First-principles data

| Formula | Symmetry | Case | Functional | Remark | Volume [Å³ per atom] | measured |
|---|---|---|---|---|---|---|
| hexagonal BaPd3Ga2 | P6/mmm, #191 | - | LDA | - | 18 | - |
| tetragonal Ru2Rh4InGa5 | I4/mmm, #139 | - | GGA-PBEsol | - | 14 | - |
| trigonal SrIrRhS6 | P312, #149 | - | HSE06 | - | 20 | - |
| rhombohedral In2Al3P4Sb | R3m, #160 | - | LDA | - | 24 | - |
| monoclinic iron thiochromite | C2/m, #12 | -2.4% biaxial strain in the (001) plane | r²SCAN | - | 13 | unstrained FeCr2S4 (Fd-3m): volume = 17.85 Å³/atom (diffraction) |
| monoclinic ZrTiTe4 | P2/m, #10 | -1% uniaxial strain along [001] | r²SCAN+D3(BJ) | - | 29 | - |
| LaSc3O6 | R3 | - | MACE-MPA-0 (machine-learned potential) | - | 13 | - |
| triclinic CaAg2SiS3Se | P1, #1 | - | optPBE-vdW | - | 23 | - |
| monoclinic gallium sesquioxide | - | +2% uniaxial strain along [010] | GGA-PBEsol | - | 11 | unstrained Ga2O3 (C2/m): volume = 10.44 Å³/atom (273 K, diffraction) |
| tetragonal BaMgTiSe4 | P4/nbm, #125 | - | r²SCAN+SOC | - | 32 | - |
| trigonal Cd2Zn2SeTe3 | P3m1, #156 | - | r²SCAN+rVV10 | - | 30 | - |
| rhombohedral SrTiBr6 | R-3m, #166 | - | WC | - | 45 | - |
| monoclinic C5Si3 | Cm, #8 | - | GGA-PBEsol | - | 9 | - |
| tetragonal YCuAl5 | P4/mmm, #123 | - | SevenNet-l3i5 (machine-learned potential) | - | 18 | - |
| monoclinic Zr2TiS3H3I3 | Cm, #8 | - | MACE-MPA-0+D3(BJ) (machine-learned potential) | - | 19 | - |
| triclinic Mg2Zn3CdSe4Te2 | P1, #1 | - | GGA-PBEsol | - | 26 | - |
| Na2ZnSiSe4 | I-4 | - | LDA | - | 24 | - |
| orthorhombic TaNb2Mo3 | Cmmm, #65 | - | HSEsol | - | 16 | - |
| cubic TlRbHgTe | F-43m, #216 | - | GGA-PBEsol | - | 34 | - |
| rhombohedral zinc monoselenide | R3m, #160 | - | LDA | - | 22 | ZnSe (F-43m): volume = 22.76 Å³/atom (diffraction) |
| orthorhombic Na2InGaH4 | Amm2, #38 | +2.4% uniaxial strain along [001] | r²SCAN | - | 16 | - |
| orthorhombic MgRuGa | Pmmm, #47 | +2.4% biaxial strain in the (100) plane | MACE-MPA-0 (machine-learned potential) | - | 19 | - |
| MnAlSi | I4/mmm | - | GGA-PBEsol | - | 13 | - |
| cubic strontium scandate | Fd-3m, #227 | - | GGA-PBEsol | - | 14 | - |
| LaNiO2 | P4/mmm | -1% biaxial strain in the (100) plane | SevenNet-0 (machine-learned potential) | - | 13 | - |
| InTaF6 | R-3m | - | GGA-PBEsol | - | 17 | - |
| tetragonal LaGa3Al4 | P4/mmm, #123 | - | HSE06 | - | 20 | - |
| tetragonal Ba4PbO5 | I4, #79 | - | GGA-PBEsol | - | 20 | - |
| SiGe3 | I-42d | - | HSE06 | - | 22 | - |
| Li3H3I2ClBr3 | Cm | +1% biaxial strain in the (001) plane | MACE-MPA-0+D3(BJ) (machine-learned potential) | - | 25 | - |
| cubic Ti3Rh | Fm-3m, #225 | - | rSCAN | not the ground state | 16 | - |
| orthorhombic B4P3Sb | Amm2, #38 | -0.75% uniaxial strain along [100] | r²SCAN | - | 13 | - |